First-principles data

BaCaMgP2 (Cmc2_1), temperature: 300, mass of: Ba, mass: 40.1 / Boltzmann equation in r²SCAN, with Ba's mass set to 40.1 / off-diagonal share of the phonon thermal conductivity at 300 K from r2SCAN Boltzmann transport with one atomic species assigned a different mass 5.01 % / r2SCAN BTE 4ph share of heat-carrying phonon scattering at T = 300 K with mass substitution on one element 5.8 % / phonon mean free path at 50% cumulative lattice thermal conductivity at 300 K (BTE, r2SCAN, one element's mass changed) 28.8 nm / a-axis lattice thermal conductivity κ_lat at 300 K with mass substitution on one element (r2SCAN, phonon BTE) 4.60 W m-1 K-1 / b-direction κ_ph at 300 K from the Peierls–Boltzmann equation at the r²SCAN level, with one element assigned a different atomic mass 2.65 W m-1 K-1 / c-axis lattice thermal conductivity at 300 K from the Boltzmann transport equation in r2SCAN with the atomic mass of one element altered 3.15 W m-1 K-1
double perovskite Ba2NiO6W, temperature: 300, grain: 20, mass of: Ba, mass: 40.0 / Boltzmann equation in r²SCAN+U, with Ba's mass set to 40 (remark: without scattering by spins) / κ_lat,b(300 K) from r²SCAN+U BTE calculations with the mass of one atomic species changed 7.37 W m-1 K-1 / c-axis lattice thermal conductivity at 300 K from the Boltzmann transport equation in r2SCAN+U with the atomic mass of one element modified 7.37 W m-1 K-1 / average lattice thermal conductivity for a grain size of 20 nm at 300 K (BTE, r2SCAN+U, atomic mass of one element changed) 3.74 W m-1 K-1
CuLuTe2 (P3m1) / r²SCANh / computed min. direct gap 2.32 eV / computed band gap with SOC 1.17 eV / calculated density 7.46 g/cm3 / decomposition energy ΔE_d (compound minus competing phases) 29 meV per atom
Ca2Zn (I4/mmm) / linear response in r²SCAN / r2SCAN electron-phonon coupling constant λ including any spin-orbit correction 0.29
Mn3TeO6 (R-3) / HSE06 / maximum on-site magnetic moment 4.20 μ_B / magnetic polarization J 0.00 T / energetic preference for ferromagnetism over the lowest-lying alternative ordering -19 meV per magnetic atom
CeK2MnO4 (P2/c) / r²SCAN+U / volume 15.4 Å3/atom
BLiSe2 (I-42d) / r²SCAN+rVV10 / calculated density 4.15 g/cm3 / decomposition energy ΔE_d (compound minus competing phases) 8 meV per atom / E_coh 4.00 eV/atom
MnS6Ti2 (P-3m1) / Meep, on r²SCAN with the gap of HSE06 / ER of the wire-grid polarizer (WGP) at 365 nm 16.0 dB / transmittance of the wire-grid polariser at a wavelength of 365 nm 69 %
Pd5SeZn (P4/mmm) / G₀W₀@r²SCAN / inelastic lifetime τ of 2 eV electrons in the G0W0 approximation 9.7 fs / G₀W₀ IMFP for 2 eV electrons 8.1 nm / G₀W₀ IMFP for 5 eV electrons 2.12 nm / inelastic lifetime τ of 2 eV holes in the G0W0 approximation 4.3 fs / hole IMFP at 2 eV (G0W0) 0.9 nm
HfScSi2(001) surface (Amm2) / r2SCAN / surface energy per unit area 1.68 J/m^2
Hf2O7Sr3 (Ccce) / r²SCAN+rVV10 / volume 14.4 Å3/atom
GeMg4Si (R-3m), temperature: 300 / Boltzmann equation in PET-MAD, on a structure that the potential relaxed and DFT didn't / relative coherence contribution to the lattice thermal conductivity at 300 K (BTE, machine-learned potential) 3.47 % / Γ_4ph/Γ_total of heat-carrying modes (300 K, BTE, ML potential) 4.7 % / phonon mean-free-path at a normalised accumulated thermal conductivity of 0.5 at 300 K (Peierls–Boltzmann equation, ML interatomic potential) 26.8 nm / κ_L along a at 300 K (MLIP, BTE) 6.80 W m-1 K-1 / MLIP-BTE κ_l ∥ b at 300 K 6.80 W m-1 K-1 / lattice thermal conductivity κ_L in the c direction at 300 K from the phonon BTE with a machine learning interatomic potential 6.18 W m-1 K-1
C5Zr6 (C2/m) / r2SCAN / 300 K resistivity of 8-nm-wide square nanowires from r2SCAN, corrected for spin-orbit interaction where applicable 33.6 uOhm cm / Drude momentum relaxation time of electrons at 300 K in r2SCAN, with any spin-orbit coupling correction included 19.0 fs / r2SCAN Ziman electron-phonon resistivity at 77 K, SOC-corrected where applicable 1.21 uOhm cm / unscreened free-carrier plasma energy (r2SCAN meta-GGA, any SOC correction included) 3.55 eV / (1/ρ)(dρ/dT) of the phonon-limited resistivity at 300 K in r2SCAN with any SOC correction 0.493 % per K / r2SCAN electrical resistivity anisotropy ratio (max/min, including any SOC correction) 1.41
O9ScTa3 (P2_1/m) / r2SCAN / κ_L along the highest-κ direction at 300 K (r2SCAN, BTE) 5.09 W m-1 K-1
chalcopyrite MgP2Si (I-42d), temperature: 300 / r2SCAN / c-axis κ_lat at 300 K from first-principles Boltzmann transport (r²SCAN) 26.06 W m-1 K-1
FeNbSi (Pnma) / r²SCAN+rVV10 / principal plasma energy ratio ħω_p,mid/ħω_p,max 0.98 / solar absorptivity of a planar surface 44 % / T_vis (daylight, 10 nm thick film) 22 % / negative of the ratio of the real to the imaginary part of the permittivity at 633 nm 0.00 / reflectance at 633 nm 53 % / polarization contrast in reflectance at 633 nm 6 points
BiTh (Pm-3m) / r2SCAN / formation energy -0.66 eV/atom
BaAgIn4 (Cmcm) / r2SCAN / calculated density 7.16 g/cm3 / decomposition energy ΔE_d (compound minus competing phases) 56 meV per atom / E_coh 2.79 eV/atom / density of states at the Fermi energy 0.32 per eV per atom
Ta2TeSe2 (P21/m) / r²SCAN+rVV10 / volume 21.5 Å3/atom
Ca3Ir4Si4 (I-43m) / r2SCAN / computed band gap 0.00 eV
LaCoPO (P4/nmm) / r2SCAN / formation energy -2.09 eV/atom
La2Li2Si3(001) surface (Cmcm) / r2SCAN / surface energy per unit area 1.01 J/m^2
NaSi (C2/c) / r2SCAN / calculated density 1.79 g/cm3 / decomposition energy ΔE_d (compound minus competing phases) -62 meV per atom / E_coh 2.94 eV/atom
CuHf5Pb3(0001) surface (P6_3/mcm) / r2SCAN / work function φ 3.59 eV
MgZr3N (Pm-3m) / r2SCAN / calculated density 5.62 g/cm3 / decomposition energy ΔE_d (compound minus competing phases) 34 meV per atom / E_coh 5.52 eV/atom / density of states at the Fermi energy 0.46 per eV per atom
B20-type GeMn / r2SCAN / maximum on-site magnetic moment 3.19 μ_B / magnetic polarization J 0.00 T / Fermi-level spin polarization magnitude 0.00 % / energetic preference for ferromagnetism over the lowest-lying alternative ordering -19 meV per magnetic atom [observed: ordered moment = 1.81 μB (B20, for Mn, neutron powder diffraction), saturation moment per atom = 0.95 μB (B20, in a saturating field, 5 K, approximate; field-induced technical saturation above about 13 T, helimagnet, magnetization curves)]
stannite-type CuInS4Zn2 / r²SCAN, for one domain at 0 K / magnitude of d_33 along [001] 0.0 pC/N
Li8O6Si (P6_3cm) / HSE06 / ε_∞ 2.57 / wavenumber of the lowest optical phonon at the Γ point 144 cm^-1
Cu2SiSeS2 (Imm2) / HSE06 / computed band gap 1.27 eV
LuInO3 (P63cm) / HSE06 / magnetic moment 0.00 Bohr magnetons per atom
Sc2Se4Zn spinel / Boltzmann equation in r²SCAN+rVV10 / coherence fraction κ_C/(κ_P + κ_C) at 300 K from r2SCAN BTE calculations 3.57 % / highest-to-lowest directional ratio of lattice thermal conductivity κ_l at 300 K obtained by solving the BTE with r2SCAN force constants 1.00 / worst-direction phonon thermal conductivity k_ph at 300 K (Boltzmann transport, r2SCAN) 6.81 W m-1 K-1 / mean phonon Γ/ω at 300 K (r2SCAN BTE) 1.26 % / average lattice thermal conductivity at 300 K from the Boltzmann transport equation with r2SCAN 6.81 W m-1 K-1 / average lattice thermal conductivity at 300 K for a grain size of 50 nm (r2SCAN+rVV10) 2.9 W m-1 K-1
B4MoY (Pbam) / HSE06 / volume 10.5 Å3/atom [observed: volume = 10.51 Å³/atom (diffraction)]